Ge4Si (C2/m) was studied in LDA, where its unit cell dimension a equals 13.09 Å, its cell length b equals 3.950 Å and its length of lattice vector c equals 9.664 Å.

Within PET-OMat-S (machine-learned potential), TaVN2 (P-6) is found to have a compression modulus of 288 GPa.

Within LDA, perovskite MgGeO3 (Pnma) is found to have a CBM effective mass of 0.39 m_e.

HfTaTe4 (P2/m) was studied in LDA (remark: doubtful), where its density of states within about 0.2 eV of the Fermi energy equals 0.541 states/eV per atom.

The (010) surface of AgAl3 (C2/m) (4.4 Å film) was studied in PBE, where its surface energy σ equals 0.89 J m-2.

P at the Ge position (P_Ge) in Si4GeC3 (P-43m) (1 in every 4 substituted) was studied in PBEsol, where its density of states within about 0.4 eV of the Fermi energy equals 0.053 states/eV per atom.

Mo3Re (P4/mmm) was studied in SevenNet-l3i5 (machine-learned potential), where its G_VRH equals 77.33 GPa, its Hill-averaged Young's modulus equals 213.5 GPa, its elastic tensor component C11 equals 412.9 GPa, its elastic tensor component C12 equals 222.3 GPa, its elastic tensor component C13 equals 258.3 GPa and its elastic tensor component C33 equals 373.6 GPa.

Within PBEsol, a (110)-oriented film of CdTe (ca. 9 Å thick) is found to have a unit cell dimension a of 4.589 Å, a cell length b of 6.489 Å, a mean distance to the closest neighbouring atom of 2.765 Å and a thickness t measured between outermost atomic centres of 7.369 Å.

Within r²SCAN, Ni at the Pd position (Ni_Pd) (site 2 of 2) in Rb2Pd3Se4 (Fddd) (1 in every 12 substituted) is found to have a unit cell dimension a of 6.405 Å, a cell length b of 11.08 Å, a length of lattice vector c of 27.59 Å, a ⟨dNN⟩ (dopant site, 4-fold coordination) of 2.343 Å and a ΔV/V (per-atom volumes) of -0.822 %.

Within r²SCAN, Sn at the Al position (Sn_Al) in AlGa3O6 (R3) (1 in every 4 substituted) is found to have a theoretical largest energy gap near the Fermi level of 3.356 eV and a theoretical electronic gap between occupied and empty levels of 0.000 eV. Experiment gives Al0.5Ga1.5O3 (alloy, monoclinic beta, C2/m) a band gap of 5.15 eV (film, XPS energy loss onset).

Within LDA, S at the N position (S_N) in rock-salt ZrN (1 in every 16 substituted) is found to have a density of states within about 0.4 eV of the Fermi energy of 0.325 states/eV per atom.

an Al5GaAs6(10-10) slab (P31m) (18.2 Å thick) was studied in AM05, where its electron affinity (EA) equals 3.76 eV.

A 2D sheet of rhombohedral Bi2Se3 (R-3m) (3-layer stack) was studied in PBE+D3(BJ), where its cleaving energy equals 0.41 J m-2.

A neutral P-on-Al antisite (next to 4 P) in Ga4Al2P3As3 (P3m1) (36-atom cell, from the pure elements) was studied in LDA, where its formation energy E_f equals 2.78 eV.

a rutile GeO2(0 0 1) slab (P42/mnm) (4.3 Å thick) was studied in LDA, where its electron affinity (EA) equals 6.47 eV.

Within PET-OMat-S (machine-learned potential), HfSiC2 (P63mc) is found to have an elastic tensor component C44 of 21.84 GPa.

Within PBE, a neutral Si vacancy (site 1 of 2) in R8 Si (R-3) (under -1% of biaxial strain in the (0001) plane, 32-atom cell, from the pure elements) (remark: doubtful: it includes the strain energy of another functional's geometry) is found to have a formation energy E_f of 2.16 eV.

Within SevenNet-0 (machine-learned potential), a neutral vacant Co site (Va_Co) in ZrTiCoSi2 (I-4m2) (pure-element reservoirs, 25-atom supercell) is found to have a formation energy E_f of 1.66 eV.

IrPtGe2 (Pmn21) was studied in PBEsol, where its V/N equals 16.0 Å³/atom.

Within PBEsol, a Cu3Sn(0001) slab (P63/mmc) (6.5 Å thick) is found to have a density of states within about 0.2 eV of the Fermi energy of 0.412 states/eV per atom.

a BN(1 1 0) slab (F-43m) (7.6 Å thick) was studied in HSE06, where its theoretical lowest direct band-gap energy E_dir equals 4.573 eV. Experimentally, BN (hexagonal (layered), P63/mmc) has a smallest direct gap of 6.42 eV (film, 300 K, photocurrent excitation spectroscopy).

Within SCAN, a neutral Cr vacancy (site 2 of 3) in Cr2S3 (R-3) (30-atom cell) (remark: doubtful: the moment doesn't fit the electron count, so bands are partly filled on this k-mesh) is found to have a total spin moment ms of the cell of 1.125 μB and a highest spin magnetic moment among all atomic sites of 2.753 μB.

Mn2SO3 (Pmc21) was studied in PBEsol, where its calculated density equals 4.352 g cm⁻³, its mean distance to the closest neighbouring atom equals 1.946 Å, its unit cell dimension a equals 2.923 Å, its cell length b equals 5.464 Å, its length of lattice vector c equals 9.076 Å and its average distance from O to its 3 nearest neighbors equals 1.911 Å.

Within r²SCAN+rVV10, HfCl4 (P2/c) is found to have a V/N of 26.8 Å³/atom. As measured, HfCl4 (P2/c) has a volume of 27.35 Å³/atom (diffraction).